r2SCAN run on tetragonal lithium strontium palladium hydride (LiSr2PdH6) (P4/mmm) finished: volume per atom = 11.3 Å^3/atom
HSE06 run on tetragonal GeLi2O4Sr (I-42m) finished: volume per atom = 11.7 Å^3/atom
r2SCAN run on orthorhombic FNTi (Pbcm) finished: volume per atom = 10.4 Å^3/atom
r2SCAN run on hexagonal thallium bismuth antimonide (TlBiSb) (P-6m2) finished: volume per atom = 30.6 Å^3/atom
r2SCAN+rVV10 run on damaraite (ClHO3Pb3) finished: volume per atom = 18.8 Å^3/atom [lab value: volume = 19.10 Å³/atom (diffraction)]
r2SCAN run on cubic Y-Rh-Pb compound YRh2Pb (Fm-3m) finished: volume per atom = 18.8 Å^3/atom
r2SCAN run on cubic palladium telluride (PdTe) (Fm-3m) finished: volume per atom = 21.6 Å^3/atom [lab value: PdTe (P63/mmc): volume = 21.17 Å³/atom (diffraction)]
r2SCAN run on orthorhombic lanthanum platinum silicide (La3Pt2Si) (Cmcm) finished: volume per atom = 25.9 Å^3/atom
LDA run on Sc2Os6C (Fm-3m) finished: volume per atom = 13.7 Å^3/atom
r2SCAN run on orthorhombic beryllium arsenide (BeAs2) (C2221) finished: volume per atom = 20.5 Å^3/atom
r2SCAN run on monoclinic cerium yttrium oxide (Ce3Y2O9) (C2), without spin polarization finished: volume per atom = 14.2 Å^3/atom
HSE06 run on monoclinic AsGePZn (Cc) finished: volume per atom = 21.4 Å^3/atom
r2SCAN run on hexagonal Au-Cd compound AuCd3 (P63cm) finished: volume per atom = 20.8 Å^3/atom [lab value: volume = 20.38 Å³/atom (diffraction)]
HSE06 run on CdGeP2 chalcopyrite finished: volume per atom = 22.5 Å^3/atom [lab value: volume = 22.15 Å³/atom (diffraction)]
r2SCAN+rVV10 run on orthorhombic H2NSbSe (Immm) finished: volume per atom = 16.4 Å^3/atom
r2SCAN run on cubic lanthanum rhodium hydride (LaRhH3) (Pm-3m) finished: volume per atom = 10.9 Å^3/atom
r2SCAN run on orthorhombic GeScSi (Cmcm) finished: volume per atom = 17.7 Å^3/atom
r2SCAN+rVV10 run on hexagonal CsF3NTa (P-62m) finished: volume per atom = 17.9 Å^3/atom
r2SCAN+rVV10 run on triclinic BiGe2Se6Tl (P1) finished: volume per atom = 28.8 Å^3/atom
r2SCAN run on orthorhombic BiF4O2Ta (Pnma) finished: volume per atom = 14.1 Å^3/atom
vdW-DF3-opt2 run on tetragonal tantalum selenide (Ta3Se2) (I4/mmm) finished: volume per atom = 19.3 Å^3/atom
HSE06+D3 run on MoTeSe (P63mc) finished: volume per atom = 20.7 Å^3/atom
r2SCAN run on cubic tantalum technetium silicide (TaTc2Si) (Fm-3m) finished: volume per atom = 14.4 Å^3/atom
r2SCAN run on NaLaTe2 (P-421m) finished: volume per atom = 36.0 Å^3/atom